PBE run on B4 MgO finished: static dielectric constant κ = 6.1; vs observed: MgO (periclase, Fm-3m): static permittivity = 9.65 (at 1 MHz)
PBE+D3(BJ) run on ordered WS₁.₅Te₀.₅ (Pmc2₁, orthorhombic), [100] axis strained by -3.6%, remaining dimensions unchanged finished: static dielectric constant κ = 13.8
revPBE+D3(BJ) run on wurtzite AlP, (0001) in-plane biaxial strain of +1% finished: static dielectric constant κ = 10.2; vs observed: unstrained AlP (F-43m): static permittivity = 9.8 (300 K)
PBEsol run on O₄SiTi (Cmmm, orthorhombic) (remark: doubtful) finished: static dielectric constant κ = 105.1; vs observed: Ti0.5Si0.5O2 (alloy): static permittivity = 23 (sol-gel film calcined at 600 C, 0.5 kHz to 13 MHz, approximate)
PBEsol run on K₄P₂Zn (R-3m, rhombohedral), (0001) in-plane biaxial strain of +1.5% (remark: doubtful) finished: static dielectric constant κ = 8.8
PBE run on CuPt-ordered InAlP2 (R3m) finished: static dielectric constant κ = 12.1
PBEsol run on GaInO₃ (R3c, rhombohedral), (0001) in-plane biaxial strain of -1.5% finished: static dielectric constant κ = 13.9
PBEsol run on AsBaCdF (P4/nmm, tetragonal), with the lattice vectors of BaCdPF (remark: doubtful) finished: static dielectric constant κ = 17.2
PBEsol run on KO3Cl (Pnma) finished: static dielectric constant κ = 5.1; vs observed: KO3Cl (P21/m): static permittivity = 5.1 (293 K)
PBE run on chalcopyrite AgAlTe₂, (001) in-plane biaxial strain of -0.8% (remark: doubtful) finished: static dielectric constant κ = 10.9
PBE run on rock-salt BaS (Fm-3m), -2% uniaxial strain along [001] finished: static dielectric constant κ = 14.8; vs observed: unstrained BaS (Fm-3m): static permittivity = 11.3
PBEsol run on ordered ZnS₀.₅Se₀.₅ (R3m, rhombohedral), uniaxial strain ∥ [0001]: +1.2% finished: static dielectric constant κ = 9.8
PBEsol run on AlInN₃Sc (C2/m, monoclinic) finished: static dielectric constant κ = 35.4
LDA run on ordered In₀.₅Al₀.₅N (P3m1, trigonal), (0001) in-plane biaxial strain of +1.5% (remark: doubtful) finished: static dielectric constant κ = 10.7
PBEsol run on ordered HfSi₀.₅Ge₀.₅O₄ (P2/m, monoclinic) finished: static dielectric constant κ = 22.5
revPBE run on IRb (Fm-3m, cubic), with the lattice vectors of RbBr finished: static dielectric constant κ = 4.7; vs observed: unstrained IRb (Fm-3m): static permittivity = 4.9 (single crystal, 293 K, at 1 kHz)
PBEsol run on ordered Sc₀.₂₅Ga₀.₂₅Al₀.₅N (Pm, monoclinic), ε_biax = +4.5% in the (010) plane, all other strains zero finished: static dielectric constant κ = 11.9
PBEsol run on double perovskite Ba₂O₆WZn, uniaxial strain ∥ [110]: +1.2% finished: static dielectric constant κ = 32.6; vs observed: unstrained Ba2O6WZn (Fm-3m): static permittivity = 29.1 (ceramic, at 6.8 GHz, sintered at 1330 C)
PBE run on AgBr (F-43m, cubic), (001) in-plane biaxial strain of +1.5% (remark: doubtful) finished: static dielectric constant κ = 7.7; vs observed: unstrained AgBr (rock-salt, Fm-3m): static permittivity = 13.1 (at 1 MHz)
PBE run on Ge₃Hf₃N₈ (R3, rhombohedral) (remark: doubtful) finished: static dielectric constant κ = 15.6
PBEsol run on layered LiNbO₂, (11-20) in-plane biaxial strain of -2% finished: static dielectric constant κ = 13.7
PBE run on ordered Sn₀.₅Ge₀.₅Se₂ (I-4, tetragonal), (001) in-plane biaxial strain of -0.75% finished: static dielectric constant κ = 10.9
PBE run on GeMgN₂ (R-3m, rhombohedral), uniaxial strain ∥ [0001]: -1.6% finished: static dielectric constant κ = 23.2
r2SCAN+D3(BJ) run on alpha-PbO2-type GeO2 (Pbcn) finished: static dielectric constant κ = 12.8; vs observed: GeO2 (P42/mnm): static permittivity = 14.5 (single crystal, in the basal plane, infrared reflectance)